DFT results

Crystal & Space group & System & Method & Remark & Result & measured \\
\hline
Sn2Si4C5Ge & No. 6 & - & MS2 & - & mean atomic volume 13.1 Å^3/atom & - \\
Cu3TeS3Cl & No. 160 & -0.5% (11-20) biaxial strain & HSEsol & - & calculated energy gap 1.66 eV & - \\
Hf4ZrTa5Si6 & No. 143 & - & PET-OMat-S (machine-learned potential) & without LO-TO splitting & ω_max(Γ) 403 1/cm & - \\
Sn4SSe2Te & No. 47 & - & DFT-LDA & doubtful: it includes the strain energy of another functional's geometry & formation energy -0.40 eV atom⁻¹ & - \\
Ga5Bi & No. 166 & - & DFT (PBE) & - & average DOS within approximately ±0.2 eV of the Fermi level 0.421 states/eV per atom & - \\
Ni3Pd & No. 25 & - & EAM (force field) & - & G_VRH 53.69 GPa; Young's modulus (Voigt–Reuss–Hill average) 143.2 GPa; Poisson's ratio (Voigt–Reuss–Hill average) 0.334; isotropic aggregate V_P 4.720 km s⁻¹; aggregate shear-wave velocity V_S 2.357 km s⁻¹; elastic Debye temperature θ_D 342.6 K & - \\
WMo2ReS8 & No. 25 & under uniaxial strain of -1.2% in the [010] direction & GFN1-xTB (tight binding) & doubtful: it relaxed to a cell whose proportions differ from the given one's by over 8% & average DOS within approximately ±0.4 eV of the Fermi level 0.212 states/eV per atom; E_strained − E_unstrained 0.660 meV atom⁻¹; uniaxial tensile stress (negative in compression) -1.045 GPa & - \\
In2PSb & P3m1 & P3m1 order with 25% unlike pairs & r2SCAN meta-GGA & - & mean atomic volume 30.3 Å^3/atom & - \\
In5Al3N8 & No. 12 & ordered C2/m structure with 58% unlike-atom pairs & vdW-DF2 & doubtful: it includes the strain energy of another functional's geometry & E_rel (reference: C2/m ordering, 50% unlike pairs) -37.83 meV atom⁻¹ & - \\
ZrWO5 & No. 6 & -3% (100) biaxial strain & DFT (PBEsol) & - & mean atomic volume 13.0 Å^3/atom & - \\
HgZnTe2 & No. 156 & - & DFT (PBE) & without LO-TO splitting & ω_max(Γ) 162 1/cm & - \\
TiTaW6 & Pmmm & +1.6% biaxial strain in the (001) plane & EAM (force field) & - & mean atomic volume 16.5 Å^3/atom & - \\
ditantalum pentoxide (Ta2O5) & No. 59 & - & optB88-vdW & - & mean atomic volume 14.0 Å^3/atom & Ta2O5 (Pmmm): volume = 12.73 Å³/atom (diffraction) \\
magnesium ferrite (MgFe2O4) & No. 141 & +1.6% (100) biaxial strain & rigid-ion Morse (force field) & doubtful & E_strained − E_unstrained 5.012 meV atom⁻¹; ⟨σ_∥⟩ (tension positive) 4.841 GPa & - \\
K2TiMoO6 & No. 38 & - & DFT (PBEsol) & doubtful & average electron effective mass 1.01 m_e & - \\
Cd3Hg3S4Se2 & No. 8 & under uniaxial strain of -1.6% in the [100] direction & SevenNet-0 (machine-learned potential) & - & mean atomic volume 27.8 Å^3/atom & - \\
AgAlSSe & R3m & - & LAK & - & average electron effective mass 0.18 m_e & - \\
Li5In4 & No. 164 & - & r2SCAN meta-GGA & - & average DOS within approximately ±0.2 eV of the Fermi level 0.156 states/eV per atom & - \\
BiTiAl2O6 & No. 146 & - & DFT (PBE) & - & average DOS within approximately ±0.2 eV of the Fermi level 0.528 states/eV per atom; spin polarization P close to the Fermi level 99.93 %; largest on-site spin moment 0.682 μB & - \\
BaCa3Al2Nb2O12 & I4mm & - & DFT (PBEsol) & doubtful & average electron effective mass 0.40 m_e & - \\
Pb3S2Se & No. 164 & - & DFT (PBE) & - & elastic stiffness constant C44 42.87 GPa; Poisson's ratio (Voigt–Reuss–Hill average) 0.252; isotropic aggregate V_P 3.480 km s⁻¹; aggregate shear-wave velocity V_S 2.003 km s⁻¹; elastic Debye temperature θ_D 218.1 K & - \\
Heusler MnNi2In & - & - & DFT-LDA & - & mean atomic volume 12.9 Å^3/atom & volume = 14.01 Å³/atom (diffraction) \\
AlBN2 & No. 115 & - & DFT-LDA & - & lowest zone-center optical phonon frequency (negative if imaginary) 435.5 1/cm & - \\
TaNbC2 & No. 123 & - & r2SCAN meta-GGA & - & formation energy -0.71 eV atom⁻¹ & - \\